rev-vdW-DF2 run on TiCu2Si (space group P4/mmm) finished: density of states within about 0.2 eV of the Fermi level = 0.615 states/eV per atom, mean Fermi velocity = 3.546 10⁵ m/s
hybrid DFT (HSE06) run on Mo4ZnAlC2 (space group P-6m2) finished: formation energy = -0.11 eV per atom
DFT (r2SCAN) run on CaMg5Se6 (space group C2/m), -1% equibiaxial strain in (100) finished: lowest optical phonon at the zone centre (negative if imaginary) = 98.73 cm⁻¹, mean electronic relative permittivity = 5.699, long-wavelength refractive index (mean over directions) = 2.387
DFT (r2SCAN) run on CsLiTeBr5Cl (space group P1) finished: static dielectric constant = 9.0
SCAN run on tin diselenide (SnSe2) (space group Fd-3m) (remark: doubtful: it includes the strain energy of another functional's geometry) finished: formation energy = -0.33 eV per atom; vs measured: SnSe2 (P-3m1): formation enthalpy = -124.7 kJ/mol (298 K)
PBEsol+SOC run on HfMnCu3Zn (space group R3m) (remark: not the ground state) finished: density of states within about 0.4 eV of the Fermi level = 0.785 states/eV per atom, largest spin moment on one atom = 2.737 μB, largest orbital moment on one atom, in size = 0.021 μB
DFT (r2SCAN) run on Ti2MoAlC2 (space group P3m1) finished: formation energy = -0.70 eV per atom
DFT (r2SCAN) run on calcium molybdate (CaMoO4) (space group P2/c) (remark: without LO-TO splitting) finished: highest zone-center phonon = 881 cm⁻¹; vs measured: CaMoO4 (I41/a): highest zone-centre phonon = 879 cm⁻¹ (spontaneous Raman)
hybrid DFT (HSE06) run on CrSnO4 (space group Cmmm) finished: volume = 10.6 Å³ per atom
r2SCAN+D3(BJ) run on GaSbO4 (space group P21/c) finished: volume = 10.7 Å³ per atom
DFT (LDA) run on Si3C (space group C2/m), +1.5% equibiaxial strain in (001) finished: density of states within about 0.2 eV of the Fermi level = 0.258 states/eV per atom, energy relative to the unstrained cell = 2.521 meV/atom, mean in-plane stress, positive in tension = 1.893 GPa
DFT-PBEsol run on Sn3Si4C3 (space group R3m), +3% biaxial strain in the (0001) plane, other dimensions held finished: mean in-plane stress, positive in tension = 4.705 GPa
hybrid DFT (HSE06) run on Cs4Na2PAs (space group P-6m2) finished: computed smallest direct gap = 0.966 eV
PBE0-1/3 run on GaAl3Sb3As (space group Pmm2), +0.75% biaxial strain in the (100) plane finished: computed band gap = 2.30 eV
DFT-PBEsol run on CsNCO (space group R3m) (remark: doubtful) finished: hole mass (harmonic mean over directions) = 2.695 m_e
MACE-MPA-0 (machine-learned potential) run on Sc2InS (space group R3m) finished: volume = 21.1 Å³ per atom
PBEsol+D3(BJ) run on kesterite silver zinc tin sulfide (remark: without LO-TO splitting) finished: highest zone-center phonon = 348 cm⁻¹
DFT-PBEsol run on Sc2HfRu2 (space group P-3m1) finished: bulk modulus = 125 GPa
DFT-PBEsol run on Sc2AsS (space group R-3m) finished: phonon-limited resistivity at 300 K = 18.4 μΩ cm
MACE-MPA-0 (machine-learned potential) run on NaSnP (space group R3m) finished: elastic constant C44 = 7.24 GPa, Poisson's ratio (Hill average) = 0.298
DFT (r2SCAN) run on V3Co2Ir (space group C2/m) finished: density of states within about 0.2 eV of the Fermi level = 1.079 states/eV per atom
MACE-MPA-0+D3(BJ) (machine-learned potential) run on YScCO (space group P63mc) finished: elastic constant C44 = 43.53 GPa, Poisson's ratio (Hill average) = 0.326, longitudinal speed of sound in a polycrystal = 6.868 km/s, transverse speed of sound in a polycrystal = 3.487 km/s, elastic Debye temperature = 469.1 K
r2SCAN+SOC run on In4BAs4Sb (space group R3m), pressure: 3 GPa (remark: doubtful) finished: density of states within about 0.2 eV of the Fermi level = 0.076 states/eV per atom
hybrid DFT (HSE06) run on KGaSnSeS3 (space group P1) finished: volume = 29.6 Å³ per atom